Calculated properties

When NaMgBN2 (space group I-4m2) (-2.25% uniaxial strain along [001]) is calculated with SevenNet-l3i5 (machine-learned potential), the mean atomic volume is 15 Å³/atom.
When hexagonal GaInO3 (+1.6% equibiaxial strain in (11-20)) is calculated with DFT-r2SCAN, the mean atomic volume is 12 Å³/atom. In the lab, unstrained GaInO3 (P63/mmc) shows a volume of 11.42 Å³/atom (diffraction).
When ordered In0.25Al0.75N (space group #38) (-1.5% equibiaxial strain in (001)) is calculated with PET-OMAD-S (machine-learned potential), the mean atomic volume is 12 Å³/atom.
We ran DFT-r2SCAN on ZnRh2Ta (space group #139) and found that its mean atomic volume is 15 Å³/atom.
We ran SevenNet-l3i5 (machine-learned potential) on Co9Mo2V (space group #164) and found that its mean atomic volume is 11 Å³/atom.
We ran DFT (LDA) on stannite CdCu2SiTe4 and found that its mean atomic volume is 27 Å³/atom.
When TiTaGe (space group P4/nmm) is calculated with DFT-r2SCAN, the mean atomic volume is 16 Å³/atom.
We ran MACE-MPA-0 (machine-learned potential) on GeSb3 (space group #166) and found that its mean atomic volume is 30 Å³/atom.
We ran DFT-PBEsol on W2Nb3 (space group #166) and found that its mean atomic volume is 17 Å³/atom.
We ran HISS+SOC on wolframite-type TaInO4 and found that its mean atomic volume is 12 Å³/atom. Experimentally, it has a volume of 11.98 Å³/atom (diffraction).
We ran DFT-r2SCAN on ordered SrNiRuSi1.5Ge0.5 (space group #5) and found that its mean atomic volume is 18 Å³/atom.
When Sn3S2Se (space group #63) is calculated with DFT-r2SCAN, the mean atomic volume is 26 Å³/atom.